We ran HSE on GeNbCl8 (Cmmm) and found that its calculated band gap is 2.14 eV.
We ran r2SCAN+U+rVV10 on CuMg3O4 (I41/acd) and found that its ρ is 4.48 g cm⁻³ and its signed distance to the hull of all other phases (positive above) is 22 meV atom⁻¹.
When tetragonal TbIr4B4 (P4_2/n, tetragonal) is calculated with r2SCAN+rVV10, the max. plasma freq. is 3.59 eV and the plasma frequency anisotropy ω_p,max/ω_p,mid is 2.1.
When 3C-SiC is calculated with PBEsol, with HSE06's band energies, the share of electron resistivity from LA and TA phonon scattering (nearest 5%) is 50 %, the electron transport relaxation time τ_e is 400 fs, the mobility of electrons along the most favourable axis, calculated with full matrix elements is 2400 cm²/(V s), the magnitude of the thermoelectric power α for electron doping of 10¹⁸ cm⁻³ within that model is 390 uV/K, the n-type density-of-states effective mass from HSE06 bands is 0.66 m₀ and the magnitude of the Seebeck coefficient at a hole concentration of 10¹⁸ cm⁻³ in that model is 600 uV/K.
We ran r2SCAN, Reuss's bound at 300 K on tetragonal Hf2Rh5PtB (I4mm, tetragonal) and found that its Reuss bulk modulus K_R at room temperature (r2SCAN) is 236.9 GPa.
When Cu6TiGeTa6O22 (R-3) is calculated with r2SCAN+U, the shear modulus μ is 57 GPa and the Young's modulus is 158 GPa.
We ran r²SCAN on HfSn2O6 (P42/mnm) and found that its heat of formation is -2.48 eV/atom.
When hexagonal CrTe (P6_3/mmc, hexagonal) is calculated with r²SCAN (remark: with spin-orbit coupling), the signed distance to the hull of all other phases (positive above) is 42 meV atom⁻¹.
When monoclinic Ta2V4O9 (C2/c, monoclinic) is calculated with r2SCAN+U with independent particles and r2SCAN+U's gap, at long wavelengths, the long-wavelength birefringence in the independent-particle approximation is 0.311 and the n(0) (IPA) is 2.77.
Experimentally, MnTe (P63/mmc) has a cohesive energy of 585 kJ/mol (heats of formation). Experimentally, MnTe (α, NiAs type, P63/mmc) has a density of 6.08 g/cm³ (293 K, X-ray unit cell volume). When cubic MnTe (F-43m, cubic) is calculated with r²SCAN, the ρ is 4.83 g cm⁻³, the signed distance to the hull of all other phases (positive above) is 21 meV atom⁻¹ and the energy of cohesion is 3.34 eV/atom.
When CdGeN2 (Pna21) is calculated with a fit to the RPA's screening (on r2SCAN's bands), the inverse screening radius is 1.38 Å⁻¹.
We ran r2SCAN+rVV10 on the monoclinic Cs2CdGeTe4(111) surface (C2/c, monoclinic) and found that its surface energy γ is 0.23 J/m^2.
When the tetragonal Zn4SbPI2(102) surface (I-42m, tetragonal) is calculated with r2SCAN+rVV10, the surface energy γ is 0.47 J/m^2.
When the triclinic Ag3CuSi2Te6(011) surface (P1, triclinic) is calculated with r2SCAN+rVV10, the surface energy γ is 0.40 J/m^2.
We ran r2SCAN+rVV10 on tetragonal ZnCoS2 (P-4m2, tetragonal) and found that its V/N is 18.6 Å^3/atom.
Experiment gives GaAlO3 (alloy, R-3c) a band gap of 6.45 eV (film, XPS energy-loss onset). We ran HSE on GaAlO3 (Pna21) and found that its calculated band gap is 5.27 eV.